First-principles data

hybrid DFT (HSE06) run on ScCu₂YTe₂Se₂ (P3m1) finished: theoretical min. direct gap = 1.73 eV, theoretical E_g (with SOC) = 1.20 eV, density = 5.57 g/cc, signed distance to the hull of all other phases (positive above) = 62 meV/atom
hybrid DFT (HSE06) run on BiTlS₂ (R-3m) finished: theoretical min. direct gap = 0.84 eV [experiment: band gap 0.4 eV]
hybrid DFT (HSE06) run on TaTi₃FeO₁₀ (Imma) finished: theoretical min. direct gap = 2.22 eV, density = 5.07 g/cc, signed distance to the hull of all other phases (positive above) = 31 meV/atom
hybrid DFT (HSE06) run on ordered Mg₀.₅Zn₀.₅O (I4₁/amd) finished: theoretical min. direct gap = 4.89 eV [experiment: Mg0.5Zn0.5O (alloy, P63mc): band gap 4.5 eV (film)]
hybrid DFT (HSE06) run on Ac₂Si₂Se₇ (P2₁/c) finished: theoretical min. direct gap = 2.75 eV
hybrid DFT (HSE06) run on CdSiN₂ (Pna2₁) finished: theoretical min. direct gap = 3.38 eV, theoretical E_g (with SOC) = 2.85 eV, density = 5.93 g/cc, signed distance to the hull of all other phases (positive above) = 82 meV/atom
r²SCANh run on Rb2HfTe3 (P21/c) finished: theoretical min. direct gap = 0.97 eV, theoretical E_g (with SOC) = 0.83 eV, density = 5.14 g/cc, signed distance to the hull of all other phases (positive above) = -15 meV/atom
hybrid DFT (HSE06) run on trirutile-type Al₂TeO₆ finished: theoretical min. direct gap = 4.41 eV, theoretical E_g (with SOC) = 4.41 eV, density = 5.35 g/cc, signed distance to the hull of all other phases (positive above) = -124 meV/atom
hybrid DFT (HSE06) run on Pb₂RbIBr₄ (I4/mcm) finished: theoretical min. direct gap = 3.27 eV, theoretical E_g (with SOC) = 2.71 eV [experiment: Pb2RbIBr4 (alloy, tetragonal layered, RbPb2Br5 type, I4/mcm): optical gap 2.94 eV (optical absorption spectroscopy)]
hybrid DFT (HSE06) run on Sr3Si2As4 (C2/c) finished: theoretical min. direct gap = 1.50 eV, theoretical E_g (with SOC) = 1.47 eV
DFT (r2SCAN) run on Ga₃LiAs₂S₂ (P-4m2) finished: theoretical min. direct gap = 1.31 eV
hybrid DFT (HSE06) run on Ca₄Sb₂Se₃Cl₂ (R-3m) finished: theoretical min. direct gap = 2.21 eV, theoretical E_g (with SOC) = 1.55 eV
hybrid DFT (HSE06) run on Al₂Mg₃As₄ (P-42m) finished: theoretical min. direct gap = 0.93 eV
hybrid DFT (HSE06) run on Ba3SiTeSe4 (P4/ncc) finished: theoretical min. direct gap = 2.56 eV
hybrid DFT (HSE06) run on InYS₂ (C2) finished: theoretical min. direct gap = 1.14 eV
hybrid DFT (HSE06) run on Sr3SnH2 (Cmcm) finished: theoretical min. direct gap = 0.56 eV, theoretical E_g (with SOC) = 0.52 eV
hybrid DFT (HSE06) run on SrSi₇N₁₀ (Pc) finished: theoretical min. direct gap = 5.54 eV, theoretical E_g (with SOC) = 5.33 eV
hybrid DFT (HSE06) run on PbBi2S4 (Pnma) finished: theoretical min. direct gap = 1.68 eV
r²SCANh run on GaCu₈La₇O₁₆ (P-1) finished: theoretical min. direct gap = 2.97 eV, density = 5.42 g/cc
hybrid DFT (HSE06) run on Mg11Ti3O14 (R3) finished: theoretical min. direct gap = 2.05 eV
hybrid DFT (HSE06) run on Cd₂OSe (I-42d) finished: theoretical min. direct gap = 0.84 eV, theoretical E_g (with SOC) = 0.81 eV, density = 6.14 g/cc, signed distance to the hull of all other phases (positive above) = 63 meV/atom
hybrid DFT (HSE06) run on CaSiP₂ (I-42d) finished: theoretical min. direct gap = 2.26 eV
hybrid DFT (HSE06) run on ordered In₀.₈Ga₀.₂As (C2) finished: theoretical min. direct gap = 0.46 eV, theoretical E_g (with SOC) = 0.35 eV, density = 5.50 g/cc, signed distance to the hull of all other phases (positive above) = 10 meV/atom [experiment: In0.8Ga0.2As (alloy, zinc blende, F-43m): band gap 0.51 eV (film, 300 K, photoluminescence), band gap 0.55 eV (film, 77 K, photoluminescence)]
hybrid DFT (HSE06) run on HfMgO₃ (R-3) finished: theoretical min. direct gap = 6.80 eV, theoretical E_g (with SOC) = 6.75 eV, density = 7.25 g/cc, signed distance to the hull of all other phases (positive above) = 55 meV/atom